Formula  Symmetry  System  Functional  Remark  Result  experiment
BaGa2Se4  #66  -  r²SCAN+U, at the excited state's structure  -  depth of Ce³⁺'s 5d level below the conduction band 0.39 eV  -
BMnO3  #15  transition: Curie  HSE06 fit to orders  -  Curie-Weiss temperature by the fit to orders in HSE06 -15 K  -
HgMg7O12Zn4  #156  (01-11) surface  r²SCAN  -  surface energy 0.83 J/m2  -
Cu4GdLi  #216  H at an interstitial site (H_{i})  r²SCAN  -  binding energy of one added H atom 0.17 eV; volume that one added H atom takes up 3.3 Å³; change of the cell's net moment with one H atom added 0.01 μB  -
As2Sn2Sr  #166  -  r²SCAN+rVV10  -  density 5.73 g/cm³; energy above competing phases -30 meV/atom; cohesive energy 3.65 eV/atom; states at Fermi level 0.02 per eV per atom  -
GeO3Sr  #14  -  DD-r²SCANH with spin-orbit coupling  -  theoretical band gap 6.90 eV  GeO3Sr (cubic perovskite, Pm-3m): band gap 2.7 eV
MoO6Sr3  #148  -  r²SCAN+rVV10  -  density 5.14 g/cm³; energy above competing phases 39 meV/atom; cohesive energy 5.79 eV/atom  -
Be8Cd7PbGe16P32  I-4  -  r²SCANh  -  net magnetic moment 0.00 μB/atom  -
In2O9Sc4  #165  Mg at an interstitial site (Mg_{i})  r²SCAN  -  change of the cell's net moment with one Mg atom added 0.00 μB  -
Ag7La8NaO16  #2  -  r²SCANh  -  volume 19.4 Å³/atom  -
alpha-Ti  #194  (20-21) surface  r²SCAN+rVV10  -  work function 3.99 eV  Ti (P63/mmc): work function 4.3 eV (approximate value)
PrMg6Si2  P4/mmm  (112) surface  RPBE  on (112), N next to Mg and Pr, H to Pr and Si  barrier to splitting gaseous NH3 in RPBE 0.60 eV; barrier to splitting adsorbed NH3 in RPBE 1.22 eV; transition-state energy for splitting NH3 in RPBE 0.6 eV  -
Aurivillius-phase Bi2La2O12Ti3  -  -  HSE  -  theoretical least direct gap 3.85 eV; theoretical band gap with spin-orbit coupling 3.59 eV  -
Ba3Sn2  #127  (001) surface  r²SCAN+rVV10  -  surface energy 0.66 J/m2  -
Cl2Fe2O4Sr3  #139  -  r²SCAN  -  volume 16.5 Å³/atom  -
Al2SrTe4  #125  -  r²SCAN  -  net magnetic moment 0.00 μB/atom  -
CuPd6Pt  #225  -  r²SCAN  -  density 12.75 g/cm³; cohesive energy 4.31 eV/atom; states at Fermi level 1.50 per eV per atom  -
Ag3Cd2In3Se8  P-4  -  r²SCAN+rVV10  -  shear modulus 13 GPa; Young's modulus 36 GPa  -
pyrite-type GeN2  -  vanadium at the Ge position  r²SCAN, against HSE06's band edges  -  defect's donor level, below the conduction-band bottom 3.57 eV; defect's acceptor level, above the valence-band top 1.01 eV; defect's deepest level, from the nearer band edge 1.10 eV  -
As6BiK3Se12  #147  -  r²SCAN  -  net magnetic moment 0.00 μB/atom  -
Nb2PdTe6  #12  (001) surface  r²SCAN+rVV10  -  surface energy 0.26 J/m2  -
Ni2PdP  Cmcm  (130) surface, no spin  r²SCAN  -  work function 4.97 eV  -
Al2Ca3HeO6  #139  -  r²SCAN+U ΔSCF, scaled to measurement  -  estimated energy of Ce³⁺'s lowest 4f-5d absorption 2.91 eV  -
La15LuO72Si24  #1  -  HSE  -  theoretical band gap 6.12 eV  -
Mg15O40PbW8  #8  -  r²SCANh  -  formation energy -2.58 eV/atom  -
Ca12Fe8O48Si4SnZr7  #2  -  r²SCAN+U  -  formation energy -3.06 eV/atom  -
TbNi2Al  P63/mmc  -  r²SCAN  -  density 7.63 g/cm³; energy above competing phases 6 meV/atom; states at Fermi level 0.49 per eV per atom  -
CaO4Ru  #63  -  r²SCAN  -  largest atomic moment 0.58 μB; magnetisation 0.00 T; size of the spin polarisation at Fermi level 0.00 %; lead of parallel spins over the best other order -24 meV per magnetic atom  -
Sc3GeTe2  Immm  -  r²SCAN+rVV10  -  formation energy -1.26 eV/atom  -
Ag8Hg7MoSb8Se16  P1  -  r²SCAN+rVV10  the magnetic order is undecided  largest atomic moment 1.89 μB; magnetisation 0.02 T; size of the spin polarisation at Fermi level 32 %; lead of parallel spins over the best other order -1 meV per magnetic atom  -
AgLa4Te3  #13  -  r²SCAN+rVV10  -  formation energy -1.40 eV/atom  -
Al3BC  P63/mmc  -  r²SCAN  -  formation energy -0.20 eV/atom  -